When Cd1 Pb6 S1 Te6 (space group R3m, no. 160) ((0001) in-plane biaxial strain of -1.5%) is calculated with DFT (PBEsol) (remark: without LO-TO splitting), the highest optical phonon frequency at Γ is 191 cm-1.
We ran PET-MAD-S 1.6 (machine-learned potential) on Ge2 Si4 V2 W1 (space group C222, no. 21) (remark: without LO-TO splitting) and found that its highest optical phonon frequency at Γ is 450 cm-1.
When Po1 Se4 Te1 (space group P2/m, no. 10) is calculated with PET-MAD-S 1.6+D3(BJ) (machine-learned potential) (remark: without LO-TO splitting), the highest optical phonon frequency at Γ is 223 cm-1.
We ran DFT (r2SCAN) on C3 Si2 Ti1 (space group P6₃mc, no. 186) (under uniaxial strain of +3% in the [0001] direction) (remark: without LO-TO splitting) and found that its highest optical phonon frequency at Γ is 830 cm-1.
When Rb2CuAuC4 (space group Pmmm) (at 0.5 GPa) is calculated with DFT (r2SCAN) (remark: without LO-TO splitting), the highest optical phonon frequency at Γ is 2043 cm-1.
When Ag1 Sc1 Se2 (space group P3̄m1, no. 164) (P = 3 GPa) is calculated with DFT (PBEsol) (remark: without LO-TO splitting), the highest optical phonon frequency at Γ is 272 cm-1.
When B4 N5 Sc1 (space group I4̄m2, no. 119) (keeping the AlB₄N₅ lattice) is calculated with DFT (r2SCAN) (remark: without LO-TO splitting), the highest optical phonon frequency at Γ is 1222 cm-1.
When Mg2HfZn3 (space group P4/mmm) is calculated with hybrid DFT (HSE06) (remark: without LO-TO splitting), the highest optical phonon frequency at Γ is 230 cm-1.
When Al2 As2 Bi1 In1 (space group P3m1, no. 156) is calculated with PBEsol+D3(BJ) (remark: without LO-TO splitting), the highest optical phonon frequency at Γ is 364 cm-1.
We ran SevenNet-l3i5 (machine-learned potential) on C1 Ta1 V1 (space group R3m, no. 160) (remark: without LO-TO splitting) and found that its highest optical phonon frequency at Γ is 664 cm-1.
When Ag1 S1 Se1 Y1 (space group P3m1, no. 156) is calculated with DFT (PBEsol) (remark: without LO-TO splitting), the highest optical phonon frequency at Γ is 324 cm-1.
When inverse spinel Zn₂SnO₄ (space group Imma, no. 74) is calculated with DFT (r2SCAN) (remark: without LO-TO splitting), the highest optical phonon frequency at Γ is 648 cm-1. Experimentally, Zn2SnO4 (inverse spinel, Fd-3m) has a highest zone-centre phonon of 667 cm⁻¹ (ceramic, 300 K, Raman spectroscopy).
We ran DFT (PBEsol) on Ga2 Pt1 V1 (space group P4/mmm, no. 123) (remark: without LO-TO splitting) and found that its highest optical phonon frequency at Γ is 268 cm-1.
We ran EAM (force field) on Fe2 Ni1 W1 (space group P4/mmm, no. 123) (remark: doubtful: it relaxed to a cell whose proportions differ from the given one's by over 8%; without LO-TO splitting) and found that its highest optical phonon frequency at Γ is 311 cm-1.
When In1 Sb1 Te3 (space group R3m, no. 160) is calculated with optB88-vdW (remark: without LO-TO splitting), the highest optical phonon frequency at Γ is 157 cm-1.
We ran hybrid DFT (HSE06) on α′-Ag3In (space group Pm-3m) (+1% uniaxial strain along [111]) (remark: doubtful: the k-mesh, or the interpolation on it, may be too coarse; without LO-TO splitting) and found that its highest optical phonon frequency at Γ is 143 cm-1.